DFT results

r²SCAN gives P2Tc (Pnnm) a mean atomic volume of 15.1 A^3/atom.

HSE06 predicts that Ba2LaO6Ta (R-3) has a ΔEf of -3.19 eV per atom.

r²SCAN predicts that CuSe (F-43m) has a resistivity ρ at 300 K of 18.6 uOhm cm.

G0W0 with spin-orbit coupling gives delafossite AgO2Sc (R-3m) a computed electronic band gap of 3.69 eV. When AgO2Sc (R-3m) is measured, the optical gap is 3.8 eV (powder, diffuse reflectance).

r²SCAN predicts that LaNiSn3 (I4mm) (nonmagnetic calculation) has a ΔEf of -0.53 eV per atom.

r²SCAN gives Cl4Cs2SeZr (P4/mmm) a high-frequency relative permittivity of 3.35, a wavenumber of the softest optical phonon of -44 cm⁻¹, a maximum zone-center phonon frequency with LO-TO splitting of 307 cm⁻¹, a maximum principal refractive index n_max of 2.16 and a largest principal Born effective charge of Zr of 10.09 e.

evGW0 from r2SCAN gives alpha-GaLiO2 an Eg^dir (evGW₀) of 7.39 eV. As measured, GaLiO2 (Pna21) has a band gap of 5.2 eV.

an optimally tuned hybrid (PBE-based) gives MgSe4SiTl2 (Cm) a tuned short-range exact-exchange admixture of 31.6 % and a spread Ω of the Wannier function used in the optimal tuning of 5.46 Å².

DD-r2SCANH gives CaO6V2 (C2/m) a computed electronic band gap of 5.54 eV.

HSE06+D3 predicts that monoclinic CNa2O3 has a computed Eg (direct) of 6.23 eV, a ρ_calc of 2.69 g/cm³ and an energy above the lowest-energy combination of other phases of -265 meV per atom. Experiment gives it a density of 2.533 g/cm³.

r²SCAN predicts that HgLi2Na5 (P4/mmm) has a net magnetic moment μ of 0.00 μB per atom.

r²SCAN gives CsF6NaZr (F-43m) a computed electronic band gap of 7.67 eV.